Computed values

With HSE06@PBE, we obtain for ZrHfO4 (#4) (under biaxial strain of +2.4% in the (001) plane) a calculated energy gap of 5.8 eV.

Calculations on rocksalt BaS (uniaxial strain ε = -1% along [001]) with PW91 yield a calculated energy gap of 2.1 eV. Experiment gives unstrained BaS (Fm-3m) a band gap of 3.81 eV (an indirect gap, at an unstated temperature).

Calculations on BaFCl (P4/nmm) (-1.5% biaxial strain in the (100) plane) with HSE06@PBE yield a calculated energy gap of 6.8 eV.

With PBE, we obtain for Ge5Si3 (P3m1) (+1% biaxial strain in the (0001) plane) a calculated energy gap of 0.2 eV.

Calculations on CsCl-type AgBr (Pm-3m) with SCAN yield a calculated energy gap of 0.6 eV. Measurements on AgBr (Fm-3m) find a band gap of 2.68 eV (0 K, indirect).

With HSE06@PBE, we obtain for LaLuO3 (P3m1) (+0.8% uniaxial strain along [0001]) a calculated energy gap of 6.0 eV. As measured, unstrained LaLuO3 (perovskite, Pnma) has an optical gap of 5.6 eV.

Calculations on CsCl-type ZrCu (uniaxial strain ε = +0.5% along [110]) with LAK yield a calculated energy gap of 0.0 eV.

With HSE06@PBE, we obtain for YInGa2Al2P6 (Cm) a calculated energy gap of 2.0 eV.